Computed values

| formula | space group | experiment | method | volume [Å³/atom] |
|---|---|---|---|---|
| CoPtCu | P3m1 | - | DFT (PBEsol) | 12.6 |
| hexagonal ThNiIn | P-62m | - | DFT (PBEsol) | 20.8 |
| galena (lead sulphide) | - | volume = 25.91 Å³/atom (150 K, diffraction) | DFT (PBEsol) | 25.7 |
| orthorhombic iridium | Cmcm | Ir (Fm-3m): volume = 14.15 Å³/atom (diffraction) | DFT (PBE) | 14.6 |